Q: What does EAM (force field) give for Co3PdNi4 (C2/m, no. 12) (+2% equibiaxial strain in (100), other strain components zero)?
A: The E_strain is 9.773 meV atom⁻¹ and the average in-plane stress (σxx + σyy)/2 (tensile > 0) is 6.402 GPa.

Q: What does optB88-vdW give for K2BaIrO4 (I-4m2) (+1% biaxial strain in the (001) plane)?
A: The theoretical bandgap is 0.37 eV.

Q: What does PET-OMat-S (machine-learned potential) give for Pb5Si4C3 (Pm, no. 6)?
A: The G_VRH is 11.42 GPa, the E_Hill is 31.16 GPa, the Voigt-Reuss-Hill Poisson ratio ν_VRH is 0.364, the longitudinal sound velocity vl (polycrystalline) is 2.802 km/s, the vt (polycrystal) is 1.296 km/s and the Debye temperature (elastic) is 150.5 K.

Task: estimate the rigid-ion Morse (force field) result for modified spinel zinc orthosilicate (biaxial ε∥ = -1.5%, (001) plane).
Answer: mean atomic volume 9.4 Å³ per atom
Experiment gives unstrained Zn2SiO4 (Imma) a volume of 9.90 Å³/atom (diffraction).

Q: What does r²SCAN+D3(BJ) give for Hf2TaSe6 (R-3) (-0.8% biaxial strain in the (0001) plane)?
A: The length of lattice vector a is 6.267 angstrom, the lattice parameter c is 18.70 angstrom, the ρ_calc is 7.922 g/cc, the avg. NN distance rNN is 2.611 angstrom, the shortest Se–neighbor distance in the first coordination shell is 2.601 angstrom and the longest Se bond length in the first coordination shell is 2.647 angstrom.

Task: estimate the rev-vdW-DF2 result for zirconium triselenide (Cmcm, no. 63) (biaxial ε∥ = -2%, (010) plane).
Answer: mean atomic volume 23.2 Å³ per atom
When unstrained ZrSe3 (P21/m) is measured, the volume is 23.89 Å³/atom (diffraction).

Task: estimate the TM result for In4Ga4Se7Te (P3m1, no. 156) (remark: doubtful: it includes the strain energy of another functional's geometry).
Answer: formation energy from the elements -0.47 eV/atom

Q: What does r2SCAN give for MgNbNi2 (Fm-3m)?
A: The ρ_calc is 7.021 g/cc, the avg. NN distance rNN is 2.622 angstrom, the length of lattice vector a is 6.055 angstrom and the mean bond length between the Ni site and its 8 nearest neighbours is 2.622 angstrom.

Q: What does r²SCAN+D3(BJ) give for carbon diselenide (Cmce, no. 64) (at p = 3 GPa)?
A: The mh* (harmonic average over directions) is 0.462 mₑ.

Task: estimate the HSE06 result for Cu4Cd3SnBi4 (P-43m, no. 215) (remark: doubtful: it includes the strain energy of another functional's geometry).
Answer: formation energy from the elements 0.04 eV/atom

Q: What does r2SCAN give for NbIrCoAl (P42/mmc, no. 131)?
A: The reflectivity at 589 nm is 50.57 %, the refractive index n (λ = 589 nm) is 4.751, the k at 589 nm is 2.317, the refractive index n (λ = 193 nm) is 1.726 and the k at 193 nm is 2.297.

Q: What does r2SCAN give for HfVPd10 (C2/m, no. 12)?
A: The theoretical bandgap is 0.00 eV.